Calculated properties

rhombohedral In$_2$Ga$_3$PAs$_4$ (R3m, #160) by GGA-PBEsol -> C$_{44}$ 31.49 GPa, ν$_{VRH}$ 0.269, Vickers hardness (empirical model) 5.340 GPa, longitudinal wave velocity of the polycrystalline aggregate 4.612 km/s, transverse acoustic velocity v$_T$ in polycrystalline form 2.595 km/s, Debye temperature Θ$_D$ from the average sound velocity 296.6 K
wurtzite cadmium sulfide (P6$_3$mc, #186) by PBE+D3 (remark: doubtful: it includes the strain energy of another functional's geometry) -> ΔH$_f$ -0.71 eV per atom [experimental value: formation enthalpy = -144.3 kJ/mol (wurtzite, 298 K)]
hexagonal FeNiP (P$\bar{6}$2m, #189) by GGA-PBEsol -> unit-cell edge length a 5.703 Å, lattice parameter c 3.367 Å
cubic SrCaSn$_2$O$_6$ (Fm$\bar{3}$m, #225) by GGA-PBE -> optical anisotropy Δn (n$_e$ − n$_o$) 0.000
tetragonal Ti$_2$PdZn (P4mm, #99) by GGA-PBEsol (remark: doubtful: it includes the strain energy of another functional's geometry) -> ΔH$_f$ -0.42 eV per atom
AlGaAs2 (Cm), neutral Ga-on-As antisite (site 2 of 4), 32-atom cell by DFT-LDA (remark: doubtful) -> M$_{tot}$ per cell 0.079 μB
ZnZrO3 (R3c) by rigid-ion Morse (force field) -> C$_{44}$ 111.4 GPa
tetragonal CuSnO$_2$ (P4mm, #99) by PBE+D3 (remark: doubtful: it includes the strain energy of another functional's geometry) -> ΔH$_f$ -0.84 eV per atom
HfZrPdPtSi2 (Pmc21) by GGA-PBEsol -> mean atomic volume 15.9 Å³/atom
rhombohedral ThB$_2$C (R$\bar{3}$m, #166), point defect P$_{B}$, site fraction 1/12 by GGA-PBEsol -> substitution energy 0.88 eV
trigonal TaMoS$_3$Se (P3m1, #156), point defect V$_{Ta}^{×}$, 24-atom supercell by vdW-DF-C09 -> DOS within ~0.4 eV of E$_F$ 0.305 states/eV per atom
TiWAl6 (Cmmm) by r2SCAN meta-GGA -> DOS within ~0.4 eV of E$_F$ 0.244 states/eV per atom
orthorhombic Y$_2$AlSi$_2$(100) (Immm, #71), 8.1 Å thick film by GGA-PBE (remark: doubtful) -> DOS within ~0.2 eV of E$_F$ 0.636 states/eV per atom
Sn3GeTeS3Se4, sheet by GGA-PBEsol -> nearest-neighbor distance averaged over all atoms 2.574 Å, thickness t measured between outermost atomic centres 3.424 Å, unit-cell edge length a 7.439 Å, lattice parameter b 12.89 Å, average bond length from S to its 3 closest atoms 2.564 Å, average bond length from Te to its 3 closest atoms 2.840 Å
tetragonal KMgScN$_2$ (P$\bar{4}$m2, #115) by r²SCANh -> calculated width of the largest electronic gap close to E$_F$ 2.452 eV, calculated energy of the lowest unoccupied state relative to the highest occupied state 2.452 eV
WC-type niobium nitride by GGA-PBEsol -> ΔH$_f$ -1.38 eV per atom [experimental value: NbN (hexagonal): formation enthalpy = -56.8 kcal/mol]
cubic Ta (tantalum) (Im$\bar{3}$m, #229), point defect H$_{i}^{×}$, 32-atom supercell by r2SCAN meta-GGA -> DOS within ~0.4 eV of E$_F$ 1.196 states/eV per atom
D023 zirconium trialuminide(100) (I4/mmm, #139), 10.0 Å thick film by GGA-PBEsol -> nearest-neighbor distance averaged over all atoms 2.815 Å, film thickness t from the outermost nuclear positions 8.325 Å, shortest interatomic contact 2.782 Å
rhombohedral NaNCO(11$\bar{2}$0) (R3m, #160), 3.5 Å thick film by DFT-LDA -> E$_{surf}$ 0.27 J/m2
tetragonal KLaZrSnO$_6$ (I4/mmm, #139) by SevenNet-0 (machine-learned potential) -> K$_0$ 152 GPa
cubic LaY$_3$Al$_4$O$_{12}$ (Im$\bar{3}$m, #229) by GGA-PBE -> density 5.587 g/cc, nearest-neighbor distance averaged over all atoms 2.024 Å, unit-cell edge length a 7.485 Å, average bond length from La to its 12 closest atoms 2.672 Å, average bond length from Y to its 12 closest atoms 2.638 Å
cubic BeY$_3$PS$_4$ (P$\bar{4}$3m, #215), point defect Se$_{P}$, site fraction 1/4 by DFT-LDA -> calculated width of the largest electronic gap close to E$_F$ 1.654 eV, calculated energy of the lowest unoccupied state relative to the highest occupied state 0.000 eV
tetragonal Na3PS4 (P-421c) by PET-OMat-S+D3(BJ) (machine-learned potential) -> mean atomic volume 20.2 Å³/atom [experimental value: volume = 21.44 Å³/atom (300 K, diffraction)]
monoclinic FeTi$_2$S$_4$ (C2/m, #12) by GGA-PBEsol -> DOS within ~0.2 eV of E$_F$ 0.550 states/eV per atom
ZnTiIr2 (Fm-3m), W substituting for Ti, 25% W by GGA-PBE (remark: doubtful) -> DOS within ~0.4 eV of E$_F$ 0.588 states/eV per atom
tetragonal RhCoAl$_2$(110) (P4/mmm, #123), 6.2 Å thick film by GGA-PBEsol -> DOS within ~0.2 eV of E$_F$ 0.629 states/eV per atom, spin polarisation of the electronic states near the Fermi level -10.14 %, max. atomic spin moment m$_s$ 0.219 μB
1T-HfSe2 (P-3m1), sheet, 2 layers by r²SCAN+rVV10 -> VBM depth below vacuum 5.80 eV
rhombohedral Cs$_3$RbBr$_2$I$_2$ (R$\bar{3}$m, #166), point defect V$_{Br}^{×}$, 32-atom supercell by r2SCAN meta-GGA -> M$_{tot}$ per cell 1 μB, max. atomic spin moment m$_s$ 0.018 μB
monoclinic ordered Al$_{0.25}$Ga$_{0.75}$N(010) (Cm, #8), 7.9 Å thick film by PET-OMat-S (machine-learned potential) -> E$_{surf}$ 1.82 J/m2
monoclinic SnPtS$_2$Se$_2$ (Pm, #6), nanosheet, 1-layer slab by GGA-PBE (remark: doubtful) -> electron affinity χ 4.44 eV
orthorhombic SnO (tin monoxide) (Pmn2$_1$, #31), nanosheet, N = 4 layers by r²SCAN+rVV10 -> VBM depth below vacuum 5.21 eV [experimental value: SnO (P4/nmm): ionisation energy = 4.65 eV (film, p-type, measured in air, photoelectron spectroscopy in air)]
rhombohedral ScInAlGaO$_6$ (R3, #146) by GGA-PBEsol -> density 5.512 g/cc, nearest-neighbor distance averaged over all atoms 1.967 Å, unit-cell edge length a 5.173 Å, lattice parameter c 13.74 Å, average bond length from Ga to its 6 closest atoms 2.032 Å, average bond length from Al to its 6 closest atoms 1.947 Å